First-principles data

ordered BaTe0.75Se0.25 (Pm-3m) by r²SCAN => lowest zone-centre optic mode frequency (negative when imaginary) 43.75 cm-1, mean electronic dielectric constant ε∞ 5.181, direction-averaged n(0) 2.276, ne − no 0.000
Heusler MnCo2Sn, applied [110]–[001] shear of +3.38% by HSE => computed band gap Eg 0.00 eV
ordered In0.25Ga0.5Al0.25As (P-42m) by r²SCAN => density 4.993 g cm⁻³, mean nearest-neighbour distance 2.487 angstrom, lattice parameter a 5.776 angstrom, unit cell dimension c 5.791 angstrom, mean As-site bond distance (CN = 4) 2.505 angstrom
AuAlSSe (Pm) by vdW-DF-cx => atomic volume 22.7 Å³/atom
B3N2P (I-4m2) by r²SCAN => lattice parameter a 2.785 angstrom, unit cell dimension c 11.87 angstrom, density 3.300 g cm⁻³, mean nearest-neighbour distance 1.676 angstrom, distance from nitrogen to the closest atom in its first coordination shell 1.636 angstrom, longest N bond length in the first coordination shell 1.642 angstrom
chalcopyrite magnesium silicon nitride (I-42d), P = 10 GPa by r²SCAN (remark: without LO-TO splitting) => ω_max(Γ) 929 cm-1 [measured: MgSiN2 (wurtzite-derived orthorhombic, Pna21) at ambient pressure: highest zone-centre phonon 1026 cm⁻¹ (powder, Raman)]
La2AsSe (R-3m) by PET-OMAD-S (machine-learned potential) => E_form -1.70 eV atom⁻¹
ordered Zn0.25Hg0.75Se0.5Te0.5 (Cmm2) by WC => computed band gap Eg 0.00 eV